DFT results

Calculations on zinc blende BeSe (space group F-43m, cubic) (under uniaxial strain of -0.75% in the [111] direction) with PBEsol yield a lowest ω_opt(Γ) (< 0 if imaginary) of 510.4 cm⁻¹, a κl,avg (300 K) of 112.0 W/mK, a κ_lat ⊥ c at 300 K of 111.2 W/mK, a c-axis lattice thermal conductivity at 300 K of 113.6 W/mK and a κl,avg (300 K, no isotope scattering) of 273.7 W/mK. With LDA, we obtain for HfTaVC2 (space group R3m) a near-Fermi-level density of states (DOS, window half-width ≈ 0.2 eV) of 0.405 states/eV per atom. With PET-OMat-S (machine-learned potential), we obtain for zinc-blende GaP (space group F-43m) a κl,avg (300 K) of 94.46 W/mK and a κl,avg (300 K, no isotope scattering) of 103.7 W/mK. Experiment gives it a thermal conductivity of 0.77 W/(cm K) (cubic, 300 K). With PET-OMat-S (machine-learned potential), we obtain for cubic BAs (at 12 GPa) a volume per atom of 12.9 Å³ per atom. Experimentally, BAs (F-43m) at ambient pressure has a volume of 13.63 Å³/atom (diffraction). With PET-OMAD-S (machine-learned potential), we obtain for Y2LuB6 (space group R-3m, rhombohedral) a volume per atom of 11.5 Å³ per atom. With PBEsol, we obtain for Sr3CaS4 (space group Pm-3m, cubic) a computed VBM–CBM gap of 2.26 eV. With optB88-vdW, we obtain for ilmenite-type ZnTiO3 (space group R-3) a volume per atom of 10.6 Å³ per atom. With PBE, we obtain for wurtzite ZnO (space group P63mc) an average electron effective mass of 0.16 m_0. Measurements on ZnO (P63mc) find an electron mass of 0.27 m_e (hexagonal, 300 K).